Computed values

orthorhombic Ta2O5 (tantalum(V) oxide) [Cmmm]
functional: SevenNet-l3i5+D3(BJ) (machine-learned potential)
ΔE (vs. I4/mmm phase): -175.7 meV/atom

orthorhombic MoFeB [Fmmm], (001)-plane biaxial strain: +2%
functional: SevenNet-0 (machine-learned potential)
mean atomic volume: 11.1 Å³ per atom

orthorhombic ScLiSTe [Pmm2]
functional: PET-OMAD-S (machine-learned potential)
bulk modulus B: 53 GPa

MoWSe4 [P-3m1], +2.4% uniaxial strain along [11-20], other dimensions held
functional: HSE06@PBE
computed minimum vertical band gap: 1.828 eV
experiment: unstrained MoWSe4 (alloy, P63/mmc): smallest direct gap = 1.6 eV (80 K, reflectance)

orthorhombic Re3C [Cmcm]
functional: DFT-r2SCAN
average DOS within approximately ±0.2 eV of the Fermi level: 0.250 states/eV per atom

tetragonal SrTi2GeO6 [P4/mmm]
functional: DFT-PBEsol
remark: doubtful
electron effective mass m*: 0.57 m0

w-boron nitride [P63mc]
functional: DFT-PBEsol
G_Hill: 389.6 GPa
Young's modulus (Voigt–Reuss–Hill average): 875.0 GPa
elastic constant C11: 951.1 GPa
elastic constant C12: 139.9 GPa
elastic constant C13: 62.22 GPa
experiment: BN (cubic, F-43m): shear modulus = 409 GPa; BN (α, P63/mmc): Young's modulus = 33.73 GPa (ceramic, 298 K, hot-pressed, perpendicular to pressing direction)

tetragonal KLaHf2S6 [P4/mmm]
functional: DFT-PBE
electron effective mass m*: 0.26 m0